compound; symmetry; system; method; result; experiment
nickel dioxide (NiO2); Fd-3m; temperature: 300; r2SCAN+U; "c-axis lattice thermal conductivity at 300 K from the Boltzmann transport equation with r2SCAN+U 96.00 W/(m K); Δκ_lat/κ_lat on full isotopic enrichment of every element (r2SCAN+U, 300 K) 11.1 %"; -
silver copper gold oxide Ag3Cu8AuO6; C2/m; temperature: 300; r2SCAN+U; c-axis lattice thermal conductivity at 300 K from the Boltzmann transport equation with r2SCAN+U 1.48 W/(m K); -
tristrontium tungstate (Sr3WO6); Pnma; temperature: 300; r2SCAN+U; c-axis lattice thermal conductivity at 300 K from the Boltzmann transport equation with r2SCAN+U 1.36 W/(m K); -
copper beryllium aluminum oxide CuBe2AlO4; P-3m1; temperature: 300; r2SCAN+U; c-axis lattice thermal conductivity at 300 K from the Boltzmann transport equation with r2SCAN+U 55.22 W/(m K); -
Ba10AgAuV6O24; P-3; temperature: 300; r2SCAN+U; c-axis lattice thermal conductivity at 300 K from the Boltzmann transport equation with r2SCAN+U 0.79 W/(m K); -
tricalcium tungstate (Ca3WO6); R-3; temperature: 300; r2SCAN+U; c-axis lattice thermal conductivity at 300 K from the Boltzmann transport equation with r2SCAN+U 6.26 W/(m K); -
silver copper cobalt oxide Ag2CuCo3O6; P-3m1; temperature: 300; r2SCAN+U; c-axis lattice thermal conductivity at 300 K from the Boltzmann transport equation with r2SCAN+U 28.96 W/(m K); -
hollandite titania; I4/m; temperature: 300; r2SCAN+U; c-axis lattice thermal conductivity at 300 K from the Boltzmann transport equation with r2SCAN+U 9.17 W/(m K); TiO2 (P42/mnm): thermal conductivity 9.3 W/(m K) (along c, 295 K, time-domain thermoreflectance)
CdNiPt2O6; Cmmm; temperature: 300; r2SCAN+U; "c-axis lattice thermal conductivity at 300 K from the Boltzmann transport equation with r2SCAN+U 56.95 W/(m K); Δκ_lat/κ_lat on full isotopic enrichment of every element (r2SCAN+U, 300 K) 3.0 %"; -
cesium trivanadate (CsV3O8); P21/m; temperature: 300; r2SCAN+U; c-axis lattice thermal conductivity at 300 K from the Boltzmann transport equation with r2SCAN+U 0.83 W/(m K); -
barium copper oxide BaCu6O4; Pnna; temperature: 300; r2SCAN+U; c-axis lattice thermal conductivity at 300 K from the Boltzmann transport equation with r2SCAN+U 1.00 W/(m K); -
CsRbTi4V6O24; R-3; temperature: 300; r2SCAN+U; c-axis lattice thermal conductivity at 300 K from the Boltzmann transport equation with r2SCAN+U 1.49 W/(m K); -
2H-silver cobalt oxide; -; temperature: 300; r2SCAN+U; c-axis lattice thermal conductivity at 300 K from the Boltzmann transport equation with r2SCAN+U 44.48 W/(m K); -
ZnNiO3; R-3; temperature: 300; r2SCAN+U; c-axis lattice thermal conductivity at 300 K from the Boltzmann transport equation with r2SCAN+U 9.38 W/(m K); -
potassium cuprate(III) (KCuO2); Cmcm; temperature: 300; r2SCAN+U; c-axis lattice thermal conductivity at 300 K from the Boltzmann transport equation with r2SCAN+U 13.25 W/(m K); -
sodium silver copper oxide NaAgCu2O4; C2/m; temperature: 300; r2SCAN+U; c-axis lattice thermal conductivity at 300 K from the Boltzmann transport equation with r2SCAN+U 3.20 W/(m K); -
Pb8Cu2O9; P1; temperature: 300; r2SCAN+U; c-axis lattice thermal conductivity at 300 K from the Boltzmann transport equation with r2SCAN+U 0.71 W/(m K); -
Cu3In2GaO6; P63/mcm; temperature: 300, grain: 50; r2SCAN+U; "c-axis lattice thermal conductivity at 300 K from the Boltzmann transport equation with r2SCAN+U 16.27 W/(m K); normalised phonon thermal conductivity κ_ph/κ_ph,bulk at grain size d = 50 nm and T = 300 K (r2SCAN+U) 38 %"; -
delafossite CuCoO2; R-3m; temperature: 300; r2SCAN+U; c-axis lattice thermal conductivity at 300 K from the Boltzmann transport equation with r2SCAN+U 114.23 W/(m K); -
WO3; P21/c; temperature: 300; r2SCAN+U; c-axis lattice thermal conductivity at 300 K from the Boltzmann transport equation with r2SCAN+U 6.03 W/(m K); -
Ag7Mg3Co7Pt3Au6O26; R3; temperature: 300, grain: 50; r2SCAN+U; "c-axis lattice thermal conductivity at 300 K from the Boltzmann transport equation with r2SCAN+U 14.88 W/(m K); normalised phonon thermal conductivity κ_ph/κ_ph,bulk at grain size d = 50 nm and T = 300 K (r2SCAN+U) 36 %"; -
barium copper oxide BaCu14O8; F222; temperature: 300; r2SCAN+U; c-axis lattice thermal conductivity at 300 K from the Boltzmann transport equation with r2SCAN+U 1.43 W/(m K); -
copper beryllium cobalt oxide CuBe3CoO5; R3m; temperature: 300; r2SCAN+U; c-axis lattice thermal conductivity at 300 K from the Boltzmann transport equation with r2SCAN+U 41.56 W/(m K); -
2H-CuAlO2; P63/mmc; temperature: 300, grain: 20; r2SCAN+U; c-axis lattice thermal conductivity at 300 K from the Boltzmann transport equation with r2SCAN+U 76.71 W/(m K); CuAlO2 (delafossite, R-3m): thermal conductivity 3.5 W/(m K) (298 K, bulk material)
platinum titanium oxide PtTiO4; I41md; temperature: 300; r2SCAN+U; c-axis lattice thermal conductivity at 300 K from the Boltzmann transport equation with r2SCAN+U 21.10 W/(m K); -
rhodium vanadate (RhVO4); Cmcm; temperature: 300, grain: 50; r2SCAN+U; "c-axis lattice thermal conductivity at 300 K from the Boltzmann transport equation with r2SCAN+U 43.19 W/(m K); normalised phonon thermal conductivity κ_ph/κ_ph,bulk at grain size d = 50 nm and T = 300 K (r2SCAN+U) 33 %"; -
potassium gallium vanadium oxide KGaV2O7; P21/c; temperature: 300; r2SCAN+U; c-axis lattice thermal conductivity at 300 K from the Boltzmann transport equation with r2SCAN+U 1.48 W/(m K); -
Cu3GeTa3O11; R-3c; temperature: 300; r2SCAN+U; c-axis lattice thermal conductivity at 300 K from the Boltzmann transport equation with r2SCAN+U 2.30 W/(m K); -
cesium copper oxide CsCuO; I4/mmm; temperature: 300; r2SCAN+U; c-axis lattice thermal conductivity at 300 K from the Boltzmann transport equation with r2SCAN+U 1.35 W/(m K); -
lead copper oxide PbCu2O2; C2/c; temperature: 300; r2SCAN+U; c-axis lattice thermal conductivity at 300 K from the Boltzmann transport equation with r2SCAN+U 2.64 W/(m K); -
CuSiBO4; I-4; temperature: 300; r2SCAN+U; c-axis lattice thermal conductivity at 300 K from the Boltzmann transport equation with r2SCAN+U 8.44 W/(m K); -
Lu2MoO6; P2/c; temperature: 300; r2SCAN+U; c-axis lattice thermal conductivity at 300 K from the Boltzmann transport equation with r2SCAN+U 4.28 W/(m K); -